Within HSEsol, Cs2AgGaBr6 in P4/mmm is found to have a theoretical electronic band gap of 0.62 eV.
Within HSE06, orthorhombic AgCa2InSe4 in Cmmm, no. 65 is found to have a theoretical electronic band gap of 0.52 eV.
NaAgIn2Se4 in I-4 was studied in HSE06, where its theoretical electronic band gap equals 1.64 eV.
Within PBE0, tetragonal SrLa2Ga2O7 in I4/mmm, no. 139 is found to have a theoretical electronic band gap of 3.21 eV.
CsAgWO4 in I-4 was studied in r²SCAN+rVV10, where its theoretical electronic band gap equals 3.12 eV.
Within DD-r²SCANH with spin-orbit coupling, raspite (lead tungsten oxide) is found to have a theoretical electronic band gap of 4.43 eV. As measured, PbWO4 (P21/c) has an optical gap of 3.75 eV (6 K, exciton band from reflectance with Kramers-Kronig analysis).
Within HSE06, rhombohedral Ca2PI in R-3m, no. 166 is found to have a theoretical electronic band gap of 2.45 eV.
Within PBE, tetragonal RbY2H6 in I4/mmm, no. 139 is found to have a theoretical electronic band gap of 0.00 eV.